formula & space group & system & experiment & functional & result \\
\hline
Mg$_{2}$CuGaSe$_{4}$ & I-4, no. 82 & - & - & HSE06 & computed lowest direct band-gap energy E$_{dir}$ 2.243 eV; median energy of optical transitions 6.779 eV \\
La2MoWN6 & R3 & on the lattice of Lu2MoWN6 & - & LDA & computed lowest direct band-gap energy E$_{dir}$ 1.182 eV \\
RbK4LiAs2 & R-3m & - & - & HSE06 & computed lowest direct band-gap energy E$_{dir}$ 1.227 eV \\
Ge$_{3}$Si$_{3}$N$_{8}$ & P-6, no. 174 & - & - & HSE06 & computed lowest direct band-gap energy E$_{dir}$ 4.942 eV \\
GaBN$_{2}$ & P-6m2, no. 187 & - & - & HSE06+D3 & computed lowest direct band-gap energy E$_{dir}$ 3.076 eV \\
TeSe2 & P41212 & - & - & HSE12 & computed lowest direct band-gap energy E$_{dir}$ 1.773 eV; median energy of optical transitions 3.171 eV \\
BaSrO$_{4}$ & C2/m, no. 12 & pressurized to 12 GPa & - & HSE06 & computed lowest direct band-gap energy E$_{dir}$ 4.131 eV; median energy of optical transitions 12.07 eV \\
Y$_{2}$GaAlN$_{4}$ & C2/m, no. 12 & uniaxially strained by -0.5% along [010] & - & HSE06 & computed lowest direct band-gap energy E$_{dir}$ 2.778 eV; energy relative to the unstrained structure 0.123 meV/atom; uniaxial stress σ (positive in tension) -0.678 GPa \\
SnClI3 & P63mc & - & - & rev-vdW-DF2 & computed lowest direct band-gap energy E$_{dir}$ 1.022 eV \\
C$_{4}$Se$_{6}$ & P2$_{1}$/c, no. 14 & pressurized to 1 GPa & - & PBE0 & computed lowest direct band-gap energy E$_{dir}$ 2.423 eV \\
Cs2CaZn2S4 & C2/m & on the lattice of Cs2CaCd2S4 & - & HSE06 & computed lowest direct band-gap energy E$_{dir}$ 3.381 eV \\
ScSb$_2$O$_4$Cl & P4/mmm, tetragonal & on the lattice of LuSb2O4Cl & - & LAK & computed lowest direct band-gap energy E$_{dir}$ 2.121 eV \\
Ga$_{2}$TaPO$_{8}$ & Cmmm, no. 65 & pressurized to 6 GPa & - & PBEsol & computed lowest direct band-gap energy E$_{dir}$ 1.491 eV \\
BaCu2Se2 & Pnma & -1.2% biaxial strain in the (001) plane & BaCu2Se2 (Pnma): optical gap = 1.8 eV (roughly, at room temperature, by optical transmission and diffuse reflectance, on a polycrystal) & evGW0@r²SCAN & computed lowest direct band-gap energy E$_{dir}$ 1.223 eV \\
C$_{6}$H$_{16}$I$_{2}$N$_{2}$Pd & C2/c, no. 15 & - & - & HSE06 & computed lowest direct band-gap energy E$_{dir}$ 2.677 eV; hole effective mass (harmonic mean over directions) 2.095 m0 \\
BeAs$_{2}$ & C2/c, no. 15 & pressurized to 4 GPa & - & HSE06 & computed lowest direct band-gap energy E$_{dir}$ 1.078 eV; hole effective mass (harmonic mean over directions) 0.213 m0 \\